Simulation summary

orthorhombic Sb2Se3 (Pnma) was studied in TPSS, where its computed Eg^dir equals 0.889 eV. In experiments on Sb2Se3 (Pnma), the smallest direct gap is 1.17 eV (orthorhombic, 298 K). A (100)-oriented surface of ordered Zr0.5Ti0.5O2 (I-4m2) (7.8 Å film) was studied in PBEsol, where its computed Eg^dir equals 3.184 eV. Experimentally, bulk Zr0.5Ti0.5O2 (alloy, Pbcn) has a band gap of 3.65 eV (diffuse reflectance at room temperature). Within HSE06@PBE, a (11-20)-oriented surface of hexagonal zinc telluride (P63mc) (8.5 Å film) is found to have a computed Eg^dir of 3.092 eV. In experiments on ZnTe (P63mc), the optical gap is 3.13 eV (nanostructure, 1.5 nm, (11-20) face, UV-Vis absorption). Within vdW-DF-cx, ordered Sc0.8Al0.2N (Immm) is found to have a computed Eg^dir of 0.770 eV. Within LDA, the (110) surface of Sc2InGaN4 (P4/mmm) (4.5 Å film) is found to have a computed Eg^dir of 0.335 eV. Within PBE+D3(BJ), an ultrathin sheet of epsilon-indium monoselenide (2 layers) is found to have a computed Eg^dir of 1.102 eV. In experiments on InSe (P-6m2), the optical gap is 1.9 eV (film, 2 layers, 300 K, photoluminescence). Within PBE0@PBE, an ultrathin sheet of silver nitrite (Imm2) (1 layer) is found to have a computed Eg^dir of 4.023 eV. Within r2SCAN, an ultrathin sheet of TaInS2Se2 (Pm) (3 layers) (remark: doubtful: the gap is so narrow that the bands may be crossed or inverted) is found to have a computed Eg^dir of 0.152 eV.